First-principles data

Task: estimate the PBEsol result for CoNiTi2O6 [R3].
Answer: maximum atom-resolved spin moment 2.498 Bohr magnetons, average DOS within approximately ±0.2 eV of the Fermi level 0.694 states/eV per atom and near-EF spin polarization -100 %

Task: estimate the PBE+U result for NaFeGaF₆ (sodium iron gallium fluoride) [P321].
Answer: maximum atom-resolved spin moment 3.800 Bohr magnetons

Experimentally, unstrained Cr2Te3 (trigonal, Cr-deficient NiAs-type, P-31c) has an ordered moment of 2.6 μB (for Cr, neutron diffraction).
Q: What does LDA give for Cr₂Te₃ (chromium(III) telluride) [R-3] (uniaxial [0001] strain of +2.4%)?
A: The maximum atom-resolved spin moment is 2.510 Bohr magnetons, the strain energy per atom is 1.844 meV/atom and the uniaxial tensile stress (negative in compression) is 1.165 GPa.

Task: estimate the r2SCAN result for RbMnTa₂O₇ (rubidium manganese tantalum oxide) [Pmc2₁].
Answer: maximum atom-resolved spin moment 3.910 Bohr magnetons